Computed values

| formula | symmetry | case | measured | method | remark | result |
|---|---|---|---|---|---|---|
| AgHgSbSe2 | #11 | - | - | G0W0 from r2SCAN | - | complexity factor of the electrons by G0W0 6.3; electron mass by G0W0, in the lightest direction 0.16 mₑ; electron mass by G0W0, in the heaviest direction 1.46 mₑ; assured complexity factor of the electrons by G0W0 2.2; assured density-of-states mass of the electrons by G0W0 0.80 mₑ |
| Ba4Sn2Bi5 | #10 | - | - | r2SCAN+rVV10 | - | density 7.37 g/cm³; energy above competing phases 38 meV/atom; cohesive energy 3.41 eV/atom; states at Fermi level 0.46 per eV per atom |
| HfCuSi | Pnma | - | - | r²SCAN | - | bulk modulus 165 GPa |
| GeAsSe | #52 | wavelength: 355, thickness: 2000, diameter: 50, bias: 3, gap: HSE06, bands: semilocal | - | HSE06, with r2SCAN's spin-orbit correction | - | theoretical band gap in the photodiode 2.25 eV |
| PdTeBr2 | #2 | - | - | r2SCAN+rVV10 | - | formation energy -0.43 eV/atom |
| CsNdCdTe3 | #63 | - | - | r2SCAN+rVV10 | - | lattice thermal conductivity in its best direction at 300 K by the Boltzmann equation in r2SCAN 1.41 W/(m K) |
| Ba5Mg4Ag4 | I4/m | (110) surface | - | r²SCAN | - | surface energy 0.42 J/m2 |
| C49 HfGe2 | - | - | - | r2SCAN with the coupling to phonons | - | Sommerfeld coefficient γ in r2SCAN 2.50 mJ/(mol K²) |
| 312 MAX phase Ti3GeC2 | - | - | shear modulus 142 GPa (300 K, ultrasonic pulse echo), Young's modulus 343 GPa (312 MAX phase) | r²SCAN | - | shear modulus 139 GPa; Young's modulus 334 GPa |
| SrMg(CO3)2 | R-3 | - | - | r²SCAN | - | volume 11.5 Å³/atom |
| HfTeO5 | #15 | wavelength: 248, thickness: 2000, diameter: 80, bias: 5, gap: HSE06, bands: semilocal, shift: -0.54 | - | AMSET (on r2SCAN's bands) | with an input set by hand | mobility of electrons in the photodiode 50.3 cm²/(V s); mobility of holes in the photodiode 8.2 cm²/(V s) |
| chalcopyrite LiInTe2 | I-42d | - | band gap 1.46 eV (chalcopyrite) | evGW0 from r2SCAN | - | least direct gap by evGW0 2.81 eV |
| Fe5Ga | Cmmm | - | - | r²SCAN | - | shear modulus 60 GPa; Young's modulus 160 GPa |
| Pb3CdSe4 | R-3m | - | - | perturbation theory (r2SCAN) | - | electronic permittivity, as AMSET was given it 15.2 |
| Ta13W3 | #38 | (001) face | - | r2SCAN+rVV10 | - | surface energy 3.04 J/m2 |
| Mn2VGe | #225 | - | - | r²SCAN | - | largest atomic moment 3.50 μB; magnetisation 1.03 T; size of the spin polarisation at Fermi level 48 % |